First-principles data

MgCd2Zn3Te6 (space group P3m1) | evGW0@PBEsol | computed band gap 1.91 eV
InFe7N2 (space group Fm-3m, #225), ε_biax = +1.5% in the (001) plane, all other strains zero | HSE06 hybrid DFT | computed band gap 0.00 eV
MnN2S2 (space group P-3m1) | GW (G₀W₀@r²SCAN) | computed band gap 1.44 eV
CuUKS3 (space group Cmcm, #63) | HSE06 hybrid DFT (remark: doubtful) | computed band gap 2.17 eV
As2S2Se (space group R3m, #160), biaxially strained by +0.5% in the (0001) plane | HSE06+D3 | computed band gap 1.14 eV; vs observed: unstrained As2S2Se (amorphous): optical gap = 1.79 eV (298 K, photon energy where absorption coefficient is about 8 cm-1, optical transmission)
Ti2TaC (space group P63/mmc), at 10 GPa | HSE06 hybrid DFT | computed band gap 0.00 eV
CoPtFeMn (space group Imm2, #44) | PBEsol+SOC | computed band gap 0.00 eV
HfSb2 (space group Pnma, #62) | OFR2 | computed band gap 0.00 eV
TaN (space group P6_3mc, #186) | LDA (VWN) | computed band gap 0.00 eV; vs observed: TaN (ε, hexagonal, P-62m): band gap = 0 eV (a metal, no gap)
Ni4Pt2PdFe (space group P-4m2, #115), external pressure of 12 GPa | PBEsol+DMFT | computed band gap 0.00 eV
Zn3CoLa (space group Pm-3m, #221), external pressure of 10 GPa | r2SCAN meta-GGA | computed band gap 0.00 eV
Nb8Te3 (space group R-3m, #166) | rev-vdW-DF2 | computed band gap 0.00 eV
Al4InBN6 (space group Cm, #8) | DFT-LDA | computed band gap 2.55 eV
Si2S3 (space group R-3, #148) | rev-vdW-DF2 | computed band gap 0.51 eV
SnBa4Cl10 (space group I4/m, #87) | HSE06 hybrid DFT | computed band gap 5.06 eV
In2B2PAs3 (space group Cm), +1.5% biaxial strain in the (010) plane | HSE06 hybrid DFT | computed band gap 0.44 eV
In2Ti6C (space group Fm-3m, #225) | DFT (PBEsol) | computed band gap 0.00 eV
In4CdP4S (space group R3m, #160), biaxially strained by -1% in the (0001) plane | HSE06 hybrid DFT | computed band gap 1.36 eV
Cu2GaAlO2Se2 (space group C2) | DFT (PBEsol) | computed band gap 0.00 eV
GaAlN2 (space group P3m1, #156) | r2SCAN meta-GGA | computed band gap 2.70 eV
HfAg3NaS4 (space group P-43m, #215) | DD-r²SCANH | computed band gap 2.99 eV
beta-InSe, external pressure of 1 GPa | r²SCAN+D3(BJ) | computed band gap 0.88 eV; vs observed: InSe (P63/mmc) at ambient pressure: band gap = 1.27 eV (300 K, optical absorption)
Cr2Se2ClI (space group Pmm2, #25), ε_biax = +3% in the (001) plane, all other strains zero | HSE06 hybrid DFT | computed band gap 0.95 eV
1T-NbSe2, uniaxial strain ∥ [11-20]: +1.2% | HSE06+D3(BJ) | computed band gap 0.00 eV; vs observed: unstrained NbSe2 (trigonal prismatic polymorph): band gap = 0 eV (a metal, no gap)